DFT results

Task: estimate the DD-r2SCANH result for Ba2SrWO6 (Fm-3m).
Answer: calculated minimum direct energy gap 5.260 eV

Q: What does HISS+SOC give for Ba1 Mg1 Sn2 Te4 (#10)?
A: The calculated minimum direct energy gap is 0.624 eV.

Task: estimate the HSE06 result for Cd2HgZn3Se6 (P3m1) (on the lattice of Cd2HgZn3S6).
Answer: calculated minimum direct energy gap 1.567 eV

Q: What does HISS+SOC give for As1 In2 P1 (#156)?
A: The calculated minimum direct energy gap is 1.039 eV.

Task: estimate the rVV10 result for H4 Li1 N1 S4 W1 (#82).
Answer: calculated minimum direct energy gap 1.907 eV

Q: What does AM05 give for F2 La2 O1 Se1 (#166)?
A: The calculated minimum direct energy gap is 2.766 eV.

Q: What does LDA give for Br6 Pb2 Sn1 (#166) (at 1 GPa)?
A: The calculated minimum direct energy gap is 1.813 eV.

Task: estimate the MS2 result for Ga2 In1 N4 Y1 (#82) (-1.2% biaxial strain in the (001) plane).
Answer: calculated minimum direct energy gap 1.660 eV

Q: What does HISS+SOC give for Ga2 In1 Se1 Te2 (#8) (-1.5% biaxial strain in the (001) plane)?
A: The calculated minimum direct energy gap is 2.063 eV.

Task: estimate the PBEsol result for Ba3 O8 Sb2 (#166) (+1.2% biaxial strain in the (0001) plane).
Answer: calculated minimum direct energy gap 2.812 eV

Q: What does HSE06 give for SrCu2SiS3Se (P1) (-0.8% biaxial strain in the (001) plane)?
A: The calculated minimum direct energy gap is 2.589 eV.

Q: What does HLE16 give for Al1 Cs1 H6 Na1 Rb1 (#216) (+0.5% biaxial strain in the (001) plane)?
A: The calculated minimum direct energy gap is 3.711 eV.

Task: estimate the HSE06 result for Hf1 O8 Sn3 (#47).
Answer: calculated minimum direct energy gap 3.433 eV

Q: What does HSE06 give for Al1 B1 N2 (#115) (+2% biaxial strain in the (001) plane)?
A: The calculated minimum direct energy gap is 4.318 eV.

Q: What does SCAN0 give for Au1 Ga1 Li1 Sc1 (#216) (on the lattice of LiScAuAl)?
A: The calculated minimum direct energy gap is 2.284 eV.

Task: estimate the HSE06 result for MgAs2O6 (P-31m).
Answer: calculated minimum direct energy gap 5.330 eV

Q: What does LDA give for S1 Te1 (#1)?
A: The calculated minimum direct energy gap is 0.669 eV.

Q: What does HSE12s give for As1 Ga3 P2 (#44)?
A: The calculated minimum direct energy gap is 2.404 eV.

Task: estimate the HSE06 result for Cl1 Mg1 O6 Tl1 (#149) (remark: doubtful).
Answer: calculated minimum direct energy gap 1.448 eV

Task: estimate the TPSSh result for Cd1 S5 Zn4 (#160).
Answer: calculated minimum direct energy gap 2.489 eV
Measurements on Cd1 S5 Zn4 (alloy, F-43m) find a band gap of 3.25 eV (film, 190 nm, optical absorption).

Task: estimate the PBEsol result for zincblende magnesium selenide (#216) (+0.8% biaxial strain in the (001) plane).
Answer: calculated minimum direct energy gap 2.464 eV
Measurements on unstrained MgSe (zinc blende, F-43m) find a band gap of 4.05 eV (300 K).

Task: estimate the HSE12s result for argutite (germanium dioxide) (+4.5% shear strain between [001] and [110]).
Answer: calculated minimum direct energy gap 4.640 eV, E(ε) − E(0) 9.803 meV per atom and shear stress component 7.688 GPa
As measured, unstrained GeO2 (rutile, P42/mnm) has a band gap of 4.6 eV (single crystal, spectroscopic ellipsometry).

Task: estimate the HSE06 result for As1 Co2 S2 Sb1 (#4).
Answer: calculated minimum direct energy gap 1.777 eV

Task: estimate the PBEsol result for BaSnF6 (R-3m).
Answer: calculated minimum direct energy gap 4.921 eV